GeSi2O6 in C2, +1% biaxial strain in the (001) plane, other dimensions held by rigid-ion Morse (force field) -> energy difference ΔE with respect to the unstrained lattice 0.621 meV atom⁻¹, average in-plane stress (σ_xx + σ_yy)/2 (tensile > 0) 0.712 GPa
Hf3 Te8 Ti1 in P2/m, under biaxial strain of -0.75% in the (001) plane by PBE+D3(BJ) -> a-axis lattice constant 6.610 Å, lattice constant b 3.807 Å, unit cell dimension c 13.00 Å, D_calc 8.145 g cm⁻³, mean nearest-neighbour distance 2.823 Å, shortest Ti nearest-neighbour distance 2.776 Å
Cd1 Mn2 O6 Sn1 in R3 by MACE-MPA-0 (machine-learned potential) (remark: without LO-TO splitting) -> highest optical phonon frequency at Γ 577 1/cm
B2 LiPd by DFT (r2SCAN) -> formation enthalpy -0.39 eV/atom
Ag1 Cu1 In1 in Cm by DFT (PBEsol) -> formation enthalpy 0.02 eV/atom
hexagonal-diamond Ge in P6_3/mmc, +1.6% strain applied along the [11-20] axis by Tersoff (force field) -> minimum optical phonon frequency ω_min at the Γ point (imaginary modes negative) 108.9 1/cm
WC-type TaN, under biaxial strain of -1.5% in the (0001) plane by DFT (r2SCAN) -> volume 10.6 A^3/atom; vs experimental value: unstrained TaN (P-6m2): volume = 10.78 Å³/atom (diffraction)
ScGa2AlO6 in R3 by DFT (PBE) -> volume 10.2 A^3/atom
BaCrSb2 in I4/mmm by DFT (PBE) (remark: not the ground state) -> formation enthalpy -0.40 eV/atom
Ga2 In2 Se1 Te5, sheet by DFT (PBEsol) -> in-plane ⟨Y_2D⟩ 54.17 N/m
Bi1 Sb1 Te3 in R3m, under biaxial strain of -2.25% in the (0001) plane by PBE+D3(BJ) (remark: without LO-TO splitting) -> highest optical phonon frequency at Γ 166 1/cm; vs experimental value: unstrained Bi1 Sb1 Te3 (alloy, R-3m): highest zone-centre phonon = 155.5 cm⁻¹ (Raman)
O9 Pb3 Ti2 Zr1 in Cmmm, pressure: 5 GPa by DFT (r2SCAN) -> average electron effective mass 0.73 m_0